compound & symmetry & functional & remark & result & experiment \\
\hline
GaY3O6 & Cmc21 & r²SCAN & - & calculated least direct gap 4.55 eV & band gap 5.49 eV (powder, UV-visible absorption) \\
Gd2Ge2O7 & C2/m & r²SCAN & - & calculated least direct gap 4.57 eV & - \\
MgSb2O4 & P42/mbc & r²SCAN & - & calculated least direct gap 2.82 eV; calculated band gap with spin-orbit coupling 2.80 eV & - \\
PaHS2 & R3m & r2SCAN+rVV10 & - & calculated least direct gap 1.81 eV; calculated band gap with spin-orbit coupling 1.49 eV & - \\
La3CuSnSe7 & P63 & r2SCAN+rVV10 & - & calculated least direct gap 1.61 eV; calculated band gap with spin-orbit coupling 1.50 eV & - \\
In2CaP2 & P63/mmc & r²SCAN & - & calculated least direct gap 1.04 eV & - \\
Ti3SBr7 & P3m1 & r2SCAN+U+rVV10 & - & calculated least direct gap 1.38 eV & - \\
Ge3F8 & P21/c & r2SCAN+rVV10 & - & calculated least direct gap 5.03 eV & - \\
YSBr & Pmmn & r2SCAN+rVV10 & - & calculated least direct gap 3.22 eV & - \\
BiTl4Br7 & C2/m & r2SCAN+rVV10 & - & calculated least direct gap 1.60 eV; calculated band gap with spin-orbit coupling 1.10 eV & - \\
Mo3Fe2AgO12 & P-1 & r2SCAN+U & - & calculated least direct gap 0.76 eV & - \\
RuSrO4 & I41/a & r²SCAN & - & calculated least direct gap 0.93 eV & - \\
Ge4SeS3 & P-1 & r2SCAN+rVV10 & - & calculated least direct gap 1.24 eV & - \\
Gd2PbBr2 & P-3m1 & r2SCAN+rVV10 & - & calculated least direct gap 0.62 eV; calculated band gap with spin-orbit coupling 0.00 eV & - \\
chalcopyrite copper aluminum sulfide & I-42d & r²SCAN & - & calculated least direct gap 2.28 eV & band gap 3.49 eV (chalcopyrite, 300 K, direct, electroreflectance) \\
Mn3PdO8 & R-3m & r2SCAN+U+rVV10 & - & calculated least direct gap 1.80 eV & - \\
PbTlRbS2 & C2/m & r2SCAN+rVV10 & - & calculated least direct gap 1.06 eV; calculated band gap with spin-orbit coupling 0.89 eV & - \\
Al2SrBr8 & P2/c & r2SCAN+rVV10 & - & calculated least direct gap 4.64 eV & - \\
V2MnAg2SrO8 & C2/c & r2SCAN+U & - & calculated least direct gap 2.21 eV & - \\
SiO2 & C2221 & r²SCAN & - & calculated least direct gap 6.33 eV & SiO2 (P42/mnm): optical gap 8.75 eV (single crystal, 290 K, optical absorption threshold) \\
InSiSe & R-3m & r2SCAN+rVV10 & - & calculated least direct gap 1.16 eV & - \\
MgNi4O8 & R-3m & r2SCAN+U & - & calculated least direct gap 0.78 eV & - \\
C10H8Br4CdN2 & P21/c & r2SCAN+rVV10 & - & calculated least direct gap 3.69 eV & - \\
PdNa2F6 & P321 & r²SCAN & - & calculated least direct gap 2.80 eV & - \\
orthorhombic lanthanum titanium trioxide & - & r2SCAN+U & - & calculated least direct gap 1.14 eV & band gap 0.2 eV (orthorhombic perovskite, Pbnm) \\
Ho2SrS4 & Pnma & r²SCAN & 4f levels left out & calculated least direct gap 2.19 eV & - \\
AuTl2AsBr6 & P1 & r2SCAN+rVV10 & - & calculated least direct gap 2.01 eV; calculated band gap with spin-orbit coupling 1.86 eV & - \\
GdLa15O24 & C2 & r²SCAN & - & calculated least direct gap 4.03 eV & - \\
kilchoanite (tricalcium disilicate) & - & r²SCAN & - & calculated least direct gap 5.40 eV & - \\
RuInBa2O6 & P-3m1 & r²SCAN & - & calculated least direct gap 1.36 eV & - \\
orthorhombic indium molybdate & - & r²SCAN & - & calculated least direct gap 4.46 eV & - \\
rock-salt BaS & Fm-3m & r2SCAN+rVV10 & - & calculated least direct gap 2.61 eV & smallest direct gap 3.94 eV (NaCl type, single crystal, 2 K, direct gap at X point) \\